First-principles data

Formula & Symmetry & System & measured & Functional & Remark & Result \\
\hline
TiGe$_7$O$_{16}$ & P2 & - & - & HSE & - & calculated band gap with spin-orbit coupling 4.39 eV \\
CoHf3Ti3TaO16 & P1 & - & - & HSE & - & calculated band gap with spin-orbit coupling 3.71 eV \\
sulvanite-type VCu$_3$Te$_4$ & P$\bar{4}$3m & temperature: 300, carriers: electrons, doping: 19 & - & r2SCAN's bands with HSE06's correction to the gap (with spin-orbit coupling) & - & calculated band gap with spin-orbit coupling 1.01 eV \\
chalcopyrite BeGeN$_2$ & - & temperature: 300, bands: hse06, carriers: holes, doping: 19 & BeGeN2 (Pmc21): band gap 4.9 eV (powder, diffuse reflectance) & derived from HSE06 and from r2SCAN's bands fitted to HSE06's (with spin-orbit coupling) & - & calculated band gap with spin-orbit coupling 4.45 eV \\
In$_2$Si$_3$TeO$_{12}$ & P2 & - & - & HSE & - & calculated band gap with spin-orbit coupling 4.20 eV; density 5.77 g/cm³; energy above competing phases 107 meV/atom \\
Fe$_3$GdO$_6$ & P2$_1$/c & - & - & HSE & - & calculated band gap with spin-orbit coupling 2.80 eV \\
BaCd3Sn4P8 & P-4 & - & - & HSE & - & calculated band gap with spin-orbit coupling 1.01 eV \\
NbTiNdO$_6$ & Pna2$_1$ & - & - & r2SCANh & 4f levels left out & calculated band gap with spin-orbit coupling 4.35 eV \\
Ga$_3$InO$_6$ & R$\bar{3}$ & temperature: 300, bands: hse06, carriers: electrons, doping: 19 & (In0.25Ga0.75)2O3 (alloy): band gap 4.55 eV (PLD film) & derived from HSE06 and from r2SCAN's bands fitted to HSE06's (with spin-orbit coupling) & - & calculated band gap with spin-orbit coupling 3.90 eV \\
Ti$_3$Cu$_3$Li$_5$GeO$_{12}$ & P$\bar{1}$ & - & - & r2SCANh & - & calculated band gap with spin-orbit coupling 2.34 eV; density 4.50 g/cm³; energy above competing phases 12 meV/atom \\
B$_2$O$_3$ & Pbca & temperature: 300, bands: hse06, carriers: electrons, doping: 19 & B2O3 (phase not stated): band gap 9.0 eV & derived from HSE06 and from r2SCAN's bands fitted to HSE06's (with spin-orbit coupling) & - & calculated band gap with spin-orbit coupling 10.45 eV \\
CuAgB$_2$Se$_4$ & I$\bar{4}$ & temperature: 900, carriers: electrons, doping: 19 & - & r2SCAN's bands with HSE06's correction to the gap (with spin-orbit coupling) & - & calculated band gap with spin-orbit coupling 2.60 eV \\
Nb$_3$TiHf$_2$O$_9$N$_3$ & P2$_1$ & - & - & HSE & - & calculated band gap with spin-orbit coupling 3.65 eV; density 7.42 g/cm³ \\
Sn$_5$ZnIr$_4$TaSc$_4$Li$_5$ & I$\bar{4}$ & - & - & r2SCANh & - & calculated band gap with spin-orbit coupling 1.24 eV; density 9.14 g/cm³; energy above competing phases -40 meV/atom \\
ScLu$_3$Si$_4$O$_{14}$ & P2 & - & - & HSE & - & calculated band gap with spin-orbit coupling 6.56 eV; density 5.55 g/cm³; energy above competing phases 2 meV/atom \\
Ti$_7$GeO$_{16}$ & Pmmm & - & - & HSE & - & calculated band gap with spin-orbit coupling 3.25 eV; density 4.51 g/cm³; energy above competing phases 39 meV/atom \\